Au<sub>6</sub>Zn<sub>2</sub>Cu (P-1, #2) was studied in GGA-PBEsol, where its mean Zn–neighbor distance (12 nearest neighbors) equals 2.761 Å. TiPt2Se5Te (Cm) was studied in r2SCAN+SOC (remark: doubtful: the gap is so narrow that the bands may be crossed or inverted), where its computed min. direct gap equals 0.227 eV. MgScCuZn (F-43m, #216) was studied in r²SCAN, where its cell length a equals 6.437 Å, its ρ equals 4.935 g cm⁻³ and its average nearest-neighbor distance ⟨d<sub>NN</sub>⟩ equals 2.787 Å. Within HSE12s, Sr2PtSe (R-3m) is found to have a computed min. direct gap of 1.827 eV. BaZnO<sub>2</sub> (P3<sub>1</sub>21, #152) (-3% uniaxial strain along [1-100], other dimensions held) was studied in PET-MAD-S 1.6 (machine-learned potential), where its frequency of the lowest Γ-point optical mode (negative values denote imaginary frequencies) equals 76.91 cm-1. Within HSE, HfNi<sub>2</sub>Cu (I-4m2, #119) (remark: doubtful: it includes the strain energy of another functional's geometry) is found to have an E<sub>f</sub> of -0.34 eV per atom. CdZn2Te3 (P31m) was studied in HSEsol, where its computed min. direct gap equals 1.728 eV. CaAl2S4 (Cccm) was studied in PET-OMat-S (machine-learned potential), where its E<sub>f</sub> equals -1.41 eV per atom. Rb<sub>4</sub>ZnSb<sub>2</sub> (R-3m, #166) was studied in r2SCAN+SOC, where its E<sub>f</sub> equals -0.56 eV per atom. Within r²SCAN, Ti<sub>3</sub>C<sub>2</sub>N (P-3m1, #164) (+1.6% uniaxial strain along [1-100]) is found to have a frequency of the lowest Γ-point optical mode (negative values denote imaginary frequencies) of 175.2 cm-1. AuNi<sub>2</sub>Sn (P4/mmm, #123) was studied in HSE12+SOC (remark: without LO-TO splitting), where its highest optical phonon frequency at Γ equals 217 cm-1. ilmenite-type ZnTiO<sub>3</sub> (R-3, #148) (-1.2% biaxial strain in the (0001) plane) was studied in r²SCAN, where its cell volume per atom equals 10.2 Å^3/atom. TaRh<sub>2</sub> (Cmcm, #63) (-3.6% biaxial strain in the (010) plane, other dimensions held) was studied in GGA-PBEsol (remark: without LO-TO splitting), where its highest optical phonon frequency at Γ equals 268 cm-1. TiNbMoIr (F-43m, #216) was studied in GGA-PBEsol, where its E<sub>f</sub> equals -0.52 eV per atom. beta-Ta<sub>2</sub>N was studied in r²SCAN, where its cell length a equals 5.290 Å, its unit-cell parameter c equals 4.932 Å, its ρ equals 15.66 g cm⁻³, its average nearest-neighbor distance ⟨d<sub>NN</sub>⟩ equals 2.146 Å and its mean Ta–neighbor distance (3 nearest neighbors) equals 2.155 Å. In the lab, Ta2N (P-31m) shows a = 5.285, c = 4.919 Å. In the lab, Ta2N (hexagonal) shows a density of 15.81 g/cm³. Within HSE, Y2SeS (R3m) is found to have an electronic density of states near the Fermi level (within about 0.4 eV) of 0.169 states/eV per atom.